TiIrSi2 (Pmmm)
functional: r²SCAN
theoretical band gap E_g: 0.00 eV

InP (P-6m2)
functional: HSE06+D3(BJ)
theoretical band gap E_g: 0.00 eV
lab value: InP (F-43m): band gap 1.35 eV (300 K)

ZrGe2SiO8 (Cmmm), under biaxial strain of +1.6% in the (001) plane, other dimensions fixed
functional: GLLB-SC
theoretical band gap E_g: 4.11 eV

ordered WSe1.5Te0.5 (P3m1), +1% (0001) biaxial strain
functional: GW (G₀W₀@PBE)
theoretical band gap E_g: 1.14 eV

Nb2Co2CuAg (Pmma), +1.5% shear, axes [100] and [010]
functional: WC
theoretical band gap E_g: 0.00 eV

γ-Li3PS4
functional: PBE0
theoretical band gap E_g: 4.66 eV

beta-HGaO2 (Pmn2_1), +2% (001) biaxial strain
functional: HSE06@PBE
theoretical band gap E_g: 4.69 eV
lab value: HGaO2 (Pnma): band gap 5.27 eV (film)

Na2PdI6 (I4/mmm)
functional: r²SCAN
theoretical band gap E_g: 0.15 eV